Calculated properties

At the DFT (r2SCAN) level, the (113) surface of HfZr2O [Pnna] shows a work function Φ of 3.69 eV. According to hybrid DFT (HSE06), trihafnium tetranitride [Cmcm, orthorhombic] has a volume per atom of 11.9 Å³/atom. Experimentally, Hf3N4 (I-43d) has a volume of 10.75 Å³/atom (diffraction). According to hybrid DFT (HSE06), KMgAlAs₂ [P2/m, monoclinic] has a formation enthalpy of -0.73 eV atom⁻¹. At the DFT (r2SCAN) level, LiC5 [Cmmm] shows a volume per atom of 8.3 Å³/atom. According to r2SCAN+rVV10, Ta₃Si₂ [P4/mbm, tetragonal] has a calculated VBM–CBM gap of 0.00 eV. According to DFT (r2SCAN), the (010) surface of KGa5Te8 [P2] has a surface energy σ of 0.20 J/m^2. According to hybrid DFT (HSE06), CsKGa₂O₄ [Pbca, orthorhombic] has a calculated Eg (direct) of 4.76 eV. At the hybrid DFT (HSE06) level, Na₃WSb₃Te₂O₁₈ [P3, trigonal] shows a calculated Eg (direct) of 3.31 eV. At the Meep, on r2SCAN with the gap of HSE06 level, Sr₃Mg₂CdZn₃Sb₆ [P31m, trigonal] shows an extinction ratio of the wire-grid polariser at a wavelength of 365 nm of 63.0 dB and a transmittance of the wire-grid polariser at a wavelength of 365 nm of 58 %. At the DFT (r2SCAN) level, rock-salt manganese mononitride(211) shows a work function Φ of 4.71 eV. At the DFT (r2SCAN) level, FeNi₂ [Pnma, orthorhombic] shows a volume per atom of 11.0 Å³/atom. At the DFT (r2SCAN) level, Cr₂AlGe₃ [C2, monoclinic] shows a volume per atom of 14.6 Å³/atom. At the DFT (r2SCAN) level, Lu₉Fe₅C₉(001) [P2₁/m, monoclinic] shows a surface energy σ of 1.85 J/m^2. At the DFT (r2SCAN) level, Ba₃Pb₃Ti₅GeO₁₈ [Cm, monoclinic] shows a formation enthalpy of -2.80 eV atom⁻¹. At the phonons at Γ and the response to a field (r2SCAN) level, NaLaZr2N4 [R-3m] (temperature: 300, bands: hse06, carriers: electrons, doping: 19) shows a static relative permittivity supplied to AMSET of 39.1 and an effective polar phonon energy of 64 meV. At the HSE06 with spin-orbit coupling where it matters, averaged at 300 K, over all directions level, CaSn₂(OH)₆ [R3̄, rhombohedral] shows an average hole effective mass (HSE06) of 0.91 m_0. According to DFT (r2SCAN), AgC4N3 [Ima2] has an ε_elec from r2SCAN of 3.38. According to r2SCAN, for the best-conducting or the mean polarisation, LiAl₄ [I4/m, tetragonal] has a first plasmon energy Ep (best-conducting or mean polarisation) of 14.98 eV. According to DFT (r2SCAN), KBaTiNbO₆ [R3m, rhombohedral] has a calculated density of 5.28 g cm⁻³, a signed distance to the hull of all other phases (positive above) of 6 meV per atom and a cohesive energy of 6.19 eV atom⁻¹. At the DFT (r2SCAN) level, InSn [I4₁md, tetragonal] shows a formation enthalpy of 0.10 eV atom⁻¹. At the DFT (r2SCAN) level, ScZrN₂ [P3̄m1, trigonal] shows a calculated density of 5.81 g cm⁻³, a signed distance to the hull of all other phases (positive above) of 38 meV per atom, a cohesive energy of 6.89 eV atom⁻¹ and a total DOS at the Fermi energy of 0.19 per eV per atom. At the DFT (r2SCAN) level, Ag₂CdSiTeS₃ [Cm, monoclinic] shows a volume per atom of 24.2 Å³/atom. At the r2SCAN, from the Fermi surface level, ScZn₃ [Pm3̄m, cubic] shows an average unscreened plasma frequency of 6.73 eV. At the r2SCAN+U level, chromous fluoride [Pnma, orthorhombic] shows a largest atom-resolved magnetic moment of 3.13 μB, a saturation magnetic polarisation Js of 1.08 T and an energy gain of the FM state over the most stable alternative spin configuration of 1 meV per magnetic atom. As measured, CrF2 (monoclinic distorted rutile, P21/c) has an ordered moment of 3.6 μB (for Cr, neutron powder diffraction).